Q: What does DFT (r2SCAN) give for Hf5Bi4 (space group I4/m, no. 87) ((001) in-plane biaxial strain of -1.6%)?
A: The theoretical VBM–CBM gap is 0.00 eV.

Q: What does hybrid DFT (HSE06) give for IrPb (space group Cmcm, no. 63)?
A: The theoretical VBM–CBM gap is 0.00 eV.

Experiment gives Te (P3121) at ambient pressure a band gap of 0.33 eV.
Task: estimate the hybrid DFT (HSE06) result for Te (space group Pm-3m, no. 221) (pressure: 1.5 GPa).
Answer: theoretical VBM–CBM gap 0.00 eV

Q: What does DFT (r2SCAN) give for TiPtO4 (space group P2/m, no. 10) (remark: doubtful: so small a gap may close between the k-points)?
A: The theoretical VBM–CBM gap is 0.10 eV.

Q: What does hybrid DFT (HSE06) give for CsInBiH (space group P3m1, no. 156) (remark: doubtful)?
A: The theoretical VBM–CBM gap is 0.49 eV.

Experiment gives unstrained HfSe3 (P21/m) a band gap of 1.02 eV.
Task: estimate the HSE06+D3 result for HfSe3 (space group Cmcm) (+1% biaxial strain in the (010) plane, other dimensions held).
Answer: theoretical VBM–CBM gap 1.00 eV

Task: estimate the DD-r2SCANH result for Sn3MgO4 (space group Amm2, no. 38).
Answer: theoretical VBM–CBM gap 1.93 eV

Task: estimate the DFT (r2SCAN) result for La5CSe4 (space group I4, no. 79).
Answer: theoretical VBM–CBM gap 0.00 eV

Task: estimate the hybrid DFT (HSE06) result for Mn3Fe2Ni2 (space group Imm2, no. 44).
Answer: theoretical VBM–CBM gap 0.00 eV

Task: estimate the DFT (r2SCAN) result for Ta2SnO6 (space group C2/m, no. 12).
Answer: theoretical VBM–CBM gap 2.43 eV

Task: estimate the HSE12s+SOC result for CaLi (space group Pm-3m, no. 221).
Answer: theoretical VBM–CBM gap 0.00 eV

Q: What does DFT (PBEsol) give for CdGaSbSe (space group R3m) (remark: doubtful: the gap is so narrow that the bands may be crossed or inverted)?
A: The theoretical VBM–CBM gap is 0.10 eV.

Task: estimate the optB86b-vdW result for SrPd2Sn2 (space group P4/nmm, no. 129).
Answer: theoretical VBM–CBM gap 0.00 eV

Q: What does hybrid DFT (HSE06) give for Ca2Au3Ga (space group R-3m, no. 166)?
A: The theoretical VBM–CBM gap is 0.00 eV.

Q: What does optPBE-vdW give for Ta2IrNi8 (space group C2/m, no. 12)?
A: The theoretical VBM–CBM gap is 0.00 eV.

Q: What does hybrid DFT (HSE06) give for Na2InNiF8 (space group P2/m)?
A: The theoretical VBM–CBM gap is 3.26 eV.

Q: What does SCAN give for Mg3Sc4Al (space group P4/mmm, no. 123)?
A: The theoretical VBM–CBM gap is 0.00 eV.

As measured, unstrained Ni (Fm-3m) has a band gap of 0 eV (a metal, no gap).
Task: estimate the DFT (r2SCAN) result for hcp Ni (space group P63/mmc, no. 194) (uniaxial [0001] strain of +1.5%).
Answer: theoretical VBM–CBM gap 0.00 eV

Task: estimate the PBE0-1/3 result for CaScAgTe3 (space group Cmcm, no. 63) (fixed SrScAgTe3 cell).
Answer: theoretical VBM–CBM gap 2.17 eV

Task: estimate the r2SCAN+D3(BJ) result for AgC4P3 (space group Ima2, no. 46).
Answer: theoretical VBM–CBM gap 0.18 eV

Q: What does PBEsol+DMFT give for Cr2Au3Cu (space group P4/mmm, no. 123) (remark: not the ground state)?
A: The theoretical VBM–CBM gap is 0.00 eV.

Q: What does hybrid DFT (HSE06) give for In3AuAl3Ge2 (space group P-62m) (-2.4% biaxial strain in the (10-10) plane)?
A: The theoretical VBM–CBM gap is 0.00 eV.

Task: estimate the TASK result for HfTiNbSn (space group P4mm) (+1.6% biaxial strain in the (001) plane, other dimensions held).
Answer: theoretical VBM–CBM gap 0.00 eV

Q: What does HISS give for Cs2MnCl4 (space group I4/mmm, no. 139) (remark: not the ground state)?
A: The theoretical VBM–CBM gap is 5.27 eV.

Experimentally, AgCd (Pm-3m) has a band gap of 0 eV (metallic, no gap).
Task: estimate the DFT (PBEsol) result for AgCd (space group Pm-3m).
Answer: theoretical VBM–CBM gap 0.00 eV

Q: What does hybrid DFT (HSE06) give for CaHgAl4Ge2 (space group R-3m, no. 166)?
A: The theoretical VBM–CBM gap is 0.00 eV.

Q: What does hybrid DFT (HSE06) give for NaBi2TaO6 (space group R3, no. 146) (R3 atomic arrangement with 29% mixed pairs)?
A: The theoretical VBM–CBM gap is 3.63 eV.

Q: What does r2SCAN+D3(BJ) give for CdI2-type SiS2 (space group P-3m1, no. 164) (strained +4.5% in shear between [0001] and [11-20])?
A: The theoretical VBM–CBM gap is 1.68 eV.

Q: What does revM06 give for Mn2GeBr6 (space group P-31c, no. 163)?
A: The theoretical VBM–CBM gap is 5.62 eV.

Q: What does DFT (LDA) give for ordered In0.5Ga0.5BAs2 (space group Cm, no. 8)?
A: The theoretical VBM–CBM gap is 0.15 eV.

Task: estimate the r2SCANh result for thortveitite (Sc2Si2O7) (space group C2/m) (at 7.5 GPa).
Answer: theoretical VBM–CBM gap 6.18 eV

Q: What does DSH give for AlO (space group P41212, no. 92)?
A: The theoretical VBM–CBM gap is 5.15 eV.